DFT results

crystal  space group  system  functional  remark  result  expt.
Mn5Si3-type Y$_{5}$Si$_{3}$  -  substitutional Sb on the Si site (Sb$_\text{Si}$), substitution level 1/12  PBEsol  -  substitution energy -0.7 eV  -
V2W  P63/mmc  -  PBEsol  -  density of states within about 0.4 eV of the Fermi level 0.819 states/eV per atom  -
UPS  P4/nmm, no. 129  neutral antisite P on the S sublattice (P$_\text{S}$), simulation box of 24 atoms  r²SCAN  -  density of states within about 0.4 eV of the Fermi level 0.858 states/eV per atom; spin polarisation near the Fermi level 67.20 %; net spin moment of the cell 16.72 μB; largest spin moment on one atom 2.177 μB  -
TiS2  R3m  sheet, 1 layer  PBEsol+DMFT  -  largest lasting moment of a d shell in the paramagnet 0.028 μB; largest instantaneous moment of a d shell 1.452 μB  -
Ga$_{4}$NP$_{3}$  Pmm2, no. 25  substitutional Te on the P site (Te$_\text{P}$) (site 2 of 2), substitution level 1/12  r²SCAN  -  substitution energy 1.2 eV  -
Cd5Se2Te3  Imm2  -  r²SCAN+D4  doubtful: it includes the strain energy of another functional's geometry  energy of formation -0.6 eV per atom  -
CuCrSc$_{4}$C$_{4}$  Cm, no. 8  -  MACE-MPA-0 (machine-learned potential)  -  volume 13 Å³ per atom  -
orthorhombic CuGeO$_{3}$  -  substitutional H on the O site (H$_\text{O}$) (3-fold site), substitution level 1/18  r²SCAN+D3(BJ)  not the ground state  calculated widest gap near the Fermi level 0.512 eV; calculated gap between filled and empty levels 0.295 eV  undoped CuGeO3 (orthorhombic chain germanate, Pmma): band gap = 3.5 eV (optical absorption)
PtS  P4$_{2}$/mmc, no. 131  substitutional Nb on the Pt site (Nb$_\text{Pt}$), substitution level 1/16  PBEsol  -  calculated gap between filled and empty levels 0.000 eV  -
Ni$_{5}$V$_{3}$  Pbam, no. 55  substitutional Nb on the vanadium site (Nb$_\text{V}$) (next to 8 Ni and 4 V), substitution level 1/12  PBEsol  -  density of states within about 0.4 eV of the Fermi level 1.037 states/eV per atom  -
Ga$_{4}$Ir$_{5}$Ru  P4/mmm, no. 123  (101) surface, 11.2 Å thick layer  PBEsol  -  work function 4.6 eV  -
SrLa2HfO6  R3  neutral Sr vacancy, 40-atom cell  r²SCAN  -  net spin moment of the cell 2 μB; largest spin moment on one atom 0.294 μB  -
PdRhScMg  F$\bar{4}$3m, no. 216  (110) surface, 6.7 Å thick layer  HSE06  doubtful: it includes the strain energy of another functional's geometry  surface energy 1.4 J/m²  -
In3GaSe4  Cm  sheet, 2 layers  HSE06+D3(BJ)  doubtful  ionization potential 6.0 eV  -
ZrHf$_{5}$N$_{6}$  R32, no. 155  -  PBEsol  -  density of states within about 0.4 eV of the Fermi level 0.249 states/eV per atom  -
Cu2Pd5  C2/m  -  r²SCAN  -  density of states within about 0.4 eV of the Fermi level 1.135 states/eV per atom  -